DFT results

We ran PET-OMat-S (machine-learned potential) on InGa2BAs3P in Cm and found that its volume is 22 Å³/atom. When cubic magnesium molybdenum oxide MgMo2O4 in Fd-3m, #227 (at 12 GPa) is calculated with BLYP, the volume is 11 Å³/atom. When CH4 in I-43m (at 1.5 GPa) is calculated with PET-OMat-S+D3(BJ) (machine-learned potential), the volume is 8 Å³/atom. We ran GFN1-xTB (tight binding) on Ga7P3As2Sb2 in R3m and found that its volume is 25 Å³/atom. When cubic Sr-Cu-In compound SrCu4In in F-43m, #216 is calculated with DFT-PBEsol, the volume is 16 Å³/atom. We ran PET-OMAD-S (machine-learned potential) on hexagonal Na in P63/mmc, #194 and found that its volume is 36 Å³/atom. Experimentally, it has a volume of 37.81 Å³/atom (5 K, diffraction). We ran DFT-r2SCAN on tetragonal lead zinc selenide Pb3ZnSe4 in I-42m, #121 and found that its volume is 35 Å³/atom. When orthorhombic scandium tin oxide Sc2SnO5 in Cmc21, #36 is calculated with DFT-r2SCAN, the volume is 12 Å³/atom. When monoclinic indium gallium aluminum phosphide In2GaAlP4 in Pm, #6 (-3% uniaxial strain along [010]) is calculated with SCAN+rVV10, the volume is 22 Å³/atom. When δ-WC (+1.6% uniaxial strain along [0001]) is calculated with SevenNet-0 (machine-learned potential), the volume is 11 Å³/atom. As measured, unstrained WC (P-6m2) has a volume of 10.38 Å³/atom (300 K, diffraction). When monoclinic magnesium calcium iodide Mg2CaI6 in C2/m, #12 is calculated with r2SCAN+rVV10, the volume is 36 Å³/atom. We ran DFT-HSE06 on YTi5Al4 in P4/mmm and found that its volume is 17 Å³/atom. When tetragonal Y-Au-Zn compound Y3Au2Zn in P4/mmm, #123 is calculated with DFT-PBEsol, the volume is 22 Å³/atom. We ran PET-OMAD-S+D3(BJ) (machine-learned potential) on tetragonal Cd2ZnSTe2 in I-4m2, #119 and found that its volume is 28 Å³/atom. We ran LDA+U on trigonal Mg2Al2Se3Te2 in P-3m1, #164 and found that its volume is 25 Å³/atom. We ran SG4 on YAu4Ag2 in I4/mmm and found that its volume is 19 Å³/atom.